Simulation summary

| Crystal | Symmetry | System | Method | Computed band gap [eV] | measured |
|---|---|---|---|---|---|
| Ca₂IrPdZn | Imm2, No. 44 | (100) facet, d_slab = 8.3 Å | optB88-vdW | 0.00 | - |
| α-TiAu | - | (100) facet, d_slab = 5.0 Å | HISS | 0.00 | - |
| HfZrTa₂Si₂ | - | (100) slab, about 8 Å thick, with vanadium in place of the outermost tantalum | DFT-HSE06 | 0.00 | - |
| Zr₄CN₃ | P3̄m1, No. 164 | (112̄0) facet, d_slab = 8.0 Å | HSE12 | 0.00 | - |
| InGa3P4 | Pm-3m | - | MN12-SX | 0.00 | - |
| Zn7S3Te4 | Imm2 | - | vdW-DF3-opt2 | 0.52 | - |
| CaNiSi₂ | P6₃/mmc, No. 194 | - | HISS | 0.00 | - |
| Mg₆Pd₅Sn | Immm, No. 71 | (001) facet, d_slab = 13.3 Å | HISS | 0.00 | - |
| SnSeTe | C2, No. 5 | - | HSEsol | 0.84 | - |
| Tl3ClBr2 | P-3m1 | - | DD-PBE0 | 3.63 | - |
| ZrRuIn | - | (010) film, about 12 Å thick ({001} on the underlying tetragonal axes), with Ga for the outermost In | DFT-HSE06 | 0.00 | - |
| Pd₈AuSn₂ | Immm, No. 71 | - | DFT-HSE06 | 0.00 | - |
| Tl₂CdSe₂ | Pbam, No. 55 | - | DFT-HSE06 | 1.31 | - |
| SrYGa₄ | I4̄m2, No. 119 | (100) facet, d_slab = 6.3 Å | DFT-HSE06 | 0.00 | - |
| K₂CdGeO₄ | I4̄, No. 82 | (100) facet, d_slab = 11.8 Å | HISS | 4.50 | - |
| Bi₄S₂SeTe₃ | Imm2, No. 44 | - | DFT-PBEsol | 0.00 | - |
| BaScCuTe3 | P21/m | (001) surface, 9.2 Å film | AM05 | 0.80 | - |
| Ba3Ag5 | Cmcm | - | GAM | 0.00 | - |
| CaSn₂ | - | (101̄0) slab, about 12 Å thick, with gallium in place of the outermost tin | PBEsol+D3(BJ) | 0.00 | - |
| half-Heusler lithium magnesium nitride | - | (110) facet, d_slab = 7.0 Å | DFT-PBEsol | 1.15 | bulk LiMgN (alloy, Fm-3m): band gap 3.3 eV |
| Ca₅As₄P₄ | C2/m, No. 12 | (010) facet, d_slab = 12.1 Å | HISS | 2.25 | - |
| V₄W₃Mn | P4/mmm, No. 123 | (110) facet, d_slab = 4.2 Å | DFT-HSE06 | 0.00 | - |
| Ti4CuZn | P4/mmm | (110) surface, 10.3 Å film | DFT-HSE06 | 0.00 | - |
| InGa₂P₂Sb | Imm2, No. 44 | (100) facet, d_slab = 8.1 Å | WC | 0.78 | - |